DFT results

Task: estimate the r2SCAN meta-GGA result for Li2Ca9BiNi4Si8O32 in No. 1 (remark: the magnetic order is undecided).
Answer: max. atomic moment 1.67 Bohr magnetons, magnetisation μ0M 0.12 T and FM stabilisation energy against the most favourable competing order -0.5 meV per magnetic atom

Task: estimate the r2SCAN meta-GGA result for Eu2Mn5Al12 in No. 166 (remark: the magnetic order is undecided).
Answer: max. atomic moment 6.79 Bohr magnetons, magnetisation μ0M 0.79 T, spin polarization ratio at the Fermi energy (absolute value) 35 % and FM stabilisation energy against the most favourable competing order -30 meV per magnetic atom

Q: What does r2SCAN meta-GGA give for Cr3Ru2CdGe in No. 129?
A: The max. atomic moment is 2.21 Bohr magnetons, the magnetisation μ0M is 0.11 T and the spin polarization ratio at the Fermi energy (absolute value) is 37 %.

Q: What does r2SCAN meta-GGA give for Pd7Au in Fm-3m?
A: The max. atomic moment is 0.37 Bohr magnetons, the magnetisation μ0M is 0.21 T, the spin polarization ratio at the Fermi energy (absolute value) is 50 % and the FM stabilisation energy against the most favourable competing order is 7 meV per magnetic atom.

Task: estimate the r2SCAN meta-GGA result for Ag10Ru(PO4)4F in No. 5 (remark: the magnetic order is undecided).
Answer: max. atomic moment 1.75 Bohr magnetons, magnetisation μ0M 0.08 T and FM stabilisation energy against the most favourable competing order 0.0 meV per magnetic atom

Task: estimate the r2SCAN meta-GGA result for MnFe3BAs2 in No. 84.
Answer: max. atomic moment 3.00 Bohr magnetons, magnetisation μ0M 1.34 T, spin polarization ratio at the Fermi energy (absolute value) 32 % and FM stabilisation energy against the most favourable competing order 62 meV per magnetic atom

Task: estimate the r2SCAN meta-GGA result for Ba3NTe in No. 74 (remark: the magnetic order is undecided).
Answer: max. atomic moment 0.04 Bohr magnetons, magnetisation μ0M 0.06 T and spin polarization ratio at the Fermi energy (absolute value) 35 %

Q: What does r2SCAN meta-GGA give for Co21PdAl17Te2 in No. 107?
A: The max. atomic moment is 2.19 Bohr magnetons, the magnetisation μ0M is 0.15 T, the spin polarization ratio at the Fermi energy (absolute value) is 18 % and the FM stabilisation energy against the most favourable competing order is -6 meV per magnetic atom.

Q: What does r2SCAN+U give for LiCrV4O12 in C2/c (remark: the magnetic order is undecided)?
A: The max. atomic moment is 2.36 Bohr magnetons, the magnetisation μ0M is 0.18 T and the FM stabilisation energy against the most favourable competing order is 0.0 meV per magnetic atom.

Task: estimate the r2SCAN+rVV10 result for NiSeO3 in Pnma.
Answer: max. atomic moment 1.64 Bohr magnetons, magnetisation μ0M 0.00 T and FM stabilisation energy against the most favourable competing order -35.2 meV per magnetic atom
Measurements on it find an ordered moment of 2.11 μB (for Ni, 2.3 K, neutron powder diffraction).

Q: What does r2SCAN meta-GGA give for La2Lu3YMoSb2 in No. 38 (remark: the magnetic order is undecided)?
A: The max. atomic moment is 0.19 Bohr magnetons, the magnetisation μ0M is 0.00 T, the spin polarization ratio at the Fermi energy (absolute value) is 0.00 % and the FM stabilisation energy against the most favourable competing order is -2 meV per magnetic atom.

Task: estimate the r2SCAN+D4 result for ScBr2 in No. 194 (remark: the magnetic order is undecided).
Answer: max. atomic moment 0.55 Bohr magnetons, magnetisation μ0M 0.00 T and FM stabilisation energy against the most favourable competing order -1 meV per magnetic atom

Q: What does r2SCAN+U give for Sr4Co3TeO12 in R-3?
A: The max. atomic moment is 2.85 Bohr magnetons, the magnetisation μ0M is 0.00 T and the FM stabilisation energy against the most favourable competing order is -7 meV per magnetic atom.

Task: estimate the r2SCAN meta-GGA result for Mn7Ni5Al4 in No. 215.
Answer: max. atomic moment 3.62 Bohr magnetons, magnetisation μ0M 0.36 T, spin polarization ratio at the Fermi energy (absolute value) 0.00 % and FM stabilisation energy against the most favourable competing order -70 meV per magnetic atom

Q: What does r2SCAN meta-GGA give for Zr2Mn3Si in P63/mmc (remark: the magnetic order is undecided)?
A: The max. atomic moment is 3.25 Bohr magnetons, the magnetisation μ0M is 0.00 T, the spin polarization ratio at the Fermi energy (absolute value) is 0.00 % and the FM stabilisation energy against the most favourable competing order is -46 meV per magnetic atom.

Task: estimate the r2SCAN+rVV10 result for Cu(NO3)2 in P21/c (remark: the magnetic order is undecided).
Answer: max. atomic moment 0.64 Bohr magnetons, magnetisation μ0M 0.11 T and FM stabilisation energy against the most favourable competing order 0.0 meV per magnetic atom